Simulation summary

## Zr₄GeC₂As (P-6m2)
PET-OMat-S (machine-learned potential) results
incompressibility: 146 GPa

## Y₂Zn₃ (Cmcm)
PET-MAD-S 1.6 (machine-learned potential) results
incompressibility: 62 GPa

## Sc₃RhAl₃Sn₂ (P-62m)
GGA-PBEsol results
incompressibility: 95 GPa

## Hf3CoGa3 (C2/m)
PET-OMat-S (machine-learned potential) results
incompressibility: 127 GPa

## Ca2Rh6B (Fm-3m)
PET-OMAD-S (machine-learned potential) results
incompressibility: 168 GPa

## Ba2Cu3BiO6 (P4/mmm)
GGA-PBEsol results
incompressibility: 96 GPa

## Al3GaP3Sb (Amm2)
SevenNet-0 (machine-learned potential) results
incompressibility: 78 GPa

## Fe5Sn (P-3m1)
PET-OMat-S (machine-learned potential) results
incompressibility: 122 GPa

## Ag₂In₂SeTe₃ (C2)
GGA-PBEsol results
incompressibility: 46 GPa

## ordered Mg₀.₇₅Cd₀.₂₅S (P-43m)
PET-OMat-S (machine-learned potential) results
incompressibility: 54 GPa

## Cd₈O₂Se₅S (P1)
SevenNet-l3i5+D3(BJ) (machine-learned potential) results
incompressibility: 60 GPa

## Ir₈Ni (I4/mmm)
SevenNet-0 (machine-learned potential) results
incompressibility: 318 GPa

## Ba₄Sr₂AlGaO₂ (I4/mmm)
HSE results
incompressibility: 35 GPa

## RuCu₆Ni₂ (Immm)
MACE-MPA-0 (machine-learned potential) results
incompressibility: 155 GPa

## YLu₇C₃N (Cm)
PET-MAD-S 1.6 (machine-learned potential) results
incompressibility: 59 GPa

## ScInMnMoO₆ (R3)
PET-OMat-S (machine-learned potential) results
incompressibility: 153 GPa

## rock-salt ScN (Fm-3m)
GGA-PBEsol results
incompressibility: 214 GPa
observed: bulk modulus 221 GPa (powder, synchrotron XRD in a diamond anvil cell to 53.9 GPa)

## Mg₂Hg₄SeS₅ (P1)
r²SCAN results
incompressibility: 57 GPa

## Ni₈CuAu (C2/m)
PET-OMat-S (machine-learned potential) results
incompressibility: 186 GPa

## CaPb₄TeSe₄ (I4/m)
PET-OMat-S (machine-learned potential) results
incompressibility: 44 GPa

## Ta2WSi2 (P4/mbm)
MACE-MPA-0 (machine-learned potential) results
incompressibility: 302 GPa

## HfNbZr₂Ti₄As₄ (Amm2)
PET-MAD-S 1.6 (machine-learned potential) results
incompressibility: 127 GPa

## LaYO₃ (C2/m)
GGA-PBEsol results
incompressibility: 132 GPa

## Mg₂Rh₅AlB₂ (P4/mbm)
HSE results
incompressibility: 202 GPa

## Ba3Hf3As2P4 (P-1)
r²SCAN results
incompressibility: 74 GPa

## BaSrCu2Si2 (P-3m1)
PET-OMAD-S (machine-learned potential) results
incompressibility: 55 GPa

## Rb2WClI3Br2 (Cm)
GGA-PBEsol results
incompressibility: 12 GPa

## Ru₃Co₆Cu₅ (P3m1)
r²SCAN results
remark: doubtful
incompressibility: 206 GPa

## V3W2Al (P4/mmm)
GGA-PBEsol results
incompressibility: 211 GPa

## PtSnSe (Pca2₁)
GGA-PBEsol results
incompressibility: 123 GPa

## Y₂CoIr₂Rh (C2/m)
MACE-MPA-0 (machine-learned potential) results
incompressibility: 156 GPa

## WC-type VN
PET-MAD-S 1.6 (machine-learned potential) results
incompressibility: 299 GPa
observed: VN (Fm-3m): bulk modulus 268 GPa (single crystal, film, Voigt-Reuss-Hill average of measured single-crystal elastic constants)